Ge₃H₃O₆Y (space group R3m, No. 160) was studied in DFT-PBEsol, where its atomic volume equals 14 Å³ per atom.
Within GLLB-SC, BaO₇Si₂Zn₂ (space group Cmcm, No. 63) (strained +4.5% in shear between [100] and [001]) is found to have a hole effective mass (harmonic mean over directions) of 2.724 m_e.
Gd2Ni8AlGe (space group Immm) was studied in DFT-PBEsol, where its magnetization M equals 1.2 Bohr magnetons per atom.
Within r2SCAN+SOC, AgBi₂Pd₉ (space group P4/mmm, No. 123) is found to have a heat of formation of -0.2 eV per atom.
Sr4PdAg3 (space group R-3m) was studied in DFT (r2SCAN), where its D(E) averaged from about 0.2 eV below to about 0.2 eV above EF equals 0.682 states/eV per atom, its Voigt–Reuss–Hill shear modulus equals 15.54 GPa, its modulus of elasticity (Hill average) equals 40.55 GPa, its C11 equals 55.01 GPa, its C12 equals 24.82 GPa and its C13 equals 23.92 GPa.
Within hybrid DFT (HSE06), AuCu3-type Al₃U (+0.75% uniaxial deformation along [001]) (remark: not the ground state) is found to have a calculated Eg of 0.0 eV. When unstrained Al3U (Pm-3m) is measured, the band gap is 0 eV (a metal, no gap).
BeCd₃S₂Te₂ (space group Pmm2, No. 25) was studied in DFT-PBEsol, where its heat of formation equals -0.5 eV per atom.
Within DFT (r2SCAN), AlCCoFe₂ (space group P4/mmm, No. 123) (3 GPa) is found to have a D(E) averaged from about 0.2 eV below to about 0.2 eV above EF of 0.527 states/eV per atom, a DOS spin polarization near EF of -38.60 % and a maximum spin magnetic moment on a single atom of 2.081 Bohr magnetons.